Simulation summary

At the DFT-PBEsol level, Ba2Ga6SiGe in Amm2 (1 + 1 superlattice) shows a V/N of 22 Å^3/atom.

At the DFT (LDA) level, an isolated sheet of SnPbSe$_2$ (remark: doubtful) shows a valence band maximum below the vacuum level of 5.9 eV.

At the DFT (LDA) level, SnAlAg$_2$Co$_4$ in P4/mmm, tetragonal (1 + 1 superlattice) (remark: doubtful) shows a bulk modulus K of 183 GPa.

According to PBEsol+SOC, FeCoRuGe in P3m1 (3 + 3 superlattice) has a magnetic moment per atom of 1.2 μB per atom. In experiments on FeCoRuGe (F-43m), the saturation moment per atom is 1.25 μB (5 K, isothermal magnetisation).

At the DFT-r2SCAN level, Ag$_2$SiSTe$_2$ in Cmc2$_1$, orthorhombic shows a heat of formation of -0.2 eV per atom.

According to PET-OMat-S (machine-learned potential), Ni6SnSb in P-3m1 (2 + 2 superlattice) has a heat of formation of -0.2 eV per atom.

According to DFT-PBEsol, Hf$_3$N in R$\bar{3}$c, rhombohedral has a V/N of 17 Å^3/atom.

At the DFT-r2SCAN level, Pb$_2$MgCaBa$_2$ in P2$_1$/c, monoclinic (2 + 2 superlattice) shows a V/N of 36 Å^3/atom.

According to Stillinger-Weber (force field), ordered Zn$_{0.5}$Cd$_{0.5}$S$_{0.25}$Se$_{0.25}$Te$_{0.5}$ in C2, monoclinic (1 + 1 superlattice) has a bulk modulus K of 62 GPa.

At the OFR2 level, ordered Zn$_{0.5}$Cd$_{0.5}$As$_2$ in P222$_1$, orthorhombic (2 + 2 superlattice) shows a V/N of 23 Å^3/atom.

At the MACE-MPA-0 (machine-learned potential) level, Cu$_4$AgCo in C2/m, monoclinic (2 + 2 superlattice) shows a shear modulus (VRH average) of 39.50 GPa, a polycrystalline Young's modulus (Hill) of 107.0 GPa, a Voigt-Reuss-Hill Poisson ratio ν$_{VRH}$ of 0.354, a longitudinal wave speed c$_L$ in a polycrystal of 4.410 km/s, a transverse elastic wave velocity in the polycrystal of 2.096 km/s and a Debye temperature Θ$_D$ from the average sound velocity of 298.9 K.

According to PET-OMat-S (machine-learned potential), Al$_2$Zr$_6$BC in R$\bar{3}$m, rhombohedral (2 + 2 superlattice) has a shear modulus (VRH average) of 78.95 GPa, a polycrystalline Young's modulus (Hill) of 195.3 GPa, a Voigt-Reuss-Hill Poisson ratio ν$_{VRH}$ of 0.237, a longitudinal wave speed c$_L$ in a polycrystal of 6.492 km/s, a transverse elastic wave velocity in the polycrystal of 3.811 km/s and a Debye temperature Θ$_D$ from the average sound velocity of 470.8 K.

According to Stillinger-Weber (force field), ordered Cd$_{0.5}$Hg$_{0.5}$Te in P3m1, trigonal (3 + 3 superlattice) has a V/N of 34 Å^3/atom.

At the BEEF-vdW level, Ta$_2$LuYS$_8$ in P2/m, monoclinic (1 + 1 superlattice) shows a V/N of 25 Å^3/atom.

According to DFT-PBEsol, CsRbC2N2 in Pm (1 + 1 superlattice) has a V/N of 23 Å^3/atom.

At the DFT-r2SCAN level, Zn$_2$Ir$_2$VTiMg$_2$ in Pmn2$_1$, orthorhombic (2 + 2 superlattice) shows a reflectance R at λ = 589 nm of 61.46 %, a real refractive index (589 nm) of 3.125, an optical constant k at λ = 589 nm of 3.926, a real refractive index (193 nm) of 1.181 and an optical constant k at λ = 193 nm of 2.050.

According to SevenNet-0 (machine-learned potential), VCo2Si3 in R3m has a heat of formation of -0.5 eV per atom.

At the SevenNet-l3i5 (machine-learned potential) level, AgAuSnO2 in C2/c shows a V/N of 17 Å^3/atom.

At the DFT-HSE06 level, chalcopyrite-type CuPN$_2$ shows a computed electronic band gap of 3.4 eV.

According to DFT-r2SCAN, AlGaNi$_2$CoFeTi$_2$ in Pmm2, orthorhombic (1 + 1 superlattice) has a magnetic moment per atom of 0.4 μB per atom.

According to MACE-MPA-0 (machine-learned potential), LuScMn2Ru2Si2Ge2 in P2 (2 + 2 superlattice) has a shear modulus (VRH average) of 54.29 GPa, a polycrystalline Young's modulus (Hill) of 143.7 GPa, a Voigt-Reuss-Hill Poisson ratio ν$_{VRH}$ of 0.324, a longitudinal wave speed c$_L$ in a polycrystal of 5.268 km/s, a transverse elastic wave velocity in the polycrystal of 2.689 km/s and a Debye temperature Θ$_D$ from the average sound velocity of 354.4 K.

According to DFT-PBEsol, Au$_2$WTaZr$_4$ in Pmma, orthorhombic (2 + 2 superlattice) has a V/N of 19 Å^3/atom.

According to mBEEF, Zr$_2$CN in P4/mmm, tetragonal (1 + 1 superlattice) has a V/N of 12 Å^3/atom.

According to DFT-PBEsol, GaHf$_2$B in R3m, rhombohedral has a heat of formation of -0.4 eV per atom.

According to DFT-PBEsol, Co$_6$TiTa in I4mm, tetragonal (1 + 1 superlattice) (remark: doubtful) has a magnetic moment per atom of 0.5 μB per atom.

According to DFT-r2SCAN, rutile germania has a heat of formation of -1.9 eV per atom. As measured, it has a formation enthalpy of -580.1 kJ/mol (298.15 K).

According to DFT-PBEsol, MoV$_2$TiN$_2$ in Imm2, orthorhombic has a V/N of 11 Å^3/atom.

According to DFT-r2SCAN, dizirconium silicide (Zr$_2$Si) in P4/nmm, tetragonal has a single-crystal elastic constant C33 of 284.4 GPa, a single-crystal elastic constant C44 of 76.22 GPa, a Voigt-Reuss-Hill Poisson ratio ν$_{VRH}$ of 0.275, a longitudinal wave speed c$_L$ in a polycrystal of 5.930 km/s, a transverse elastic wave velocity in the polycrystal of 3.304 km/s and a Debye temperature Θ$_D$ from the average sound velocity of 406.1 K.

According to DFT-r2SCAN, InScTeSe in Pm, monoclinic (2 + 2 superlattice) has an average distance d$_{avg}$ from Sc to the 6 nearest atoms of 2.847 Å and an average distance d$_{avg}$ from In to the 6 nearest atoms of 3.392 Å.

At the DFT-PBEsol level, Al$_4$Co$_3$Mn in P4/mmm, tetragonal (remark: doubtful: a reported test of magnetic order or of stability may not show what is said of it) shows a magnetic moment per atom of 0.2 μB per atom.

At the PET-OMat-S (machine-learned potential) level, CuCoF$_4$ in Cmmm, orthorhombic (1 + 1 superlattice) shows a maximum phonon frequency at Γ (simulation cell) of 452.8 cm⁻¹.

At the DFT-PBEsol level, Ni$_2$Ta in I4/mmm, tetragonal shows a computed electronic band gap of 0.0 eV.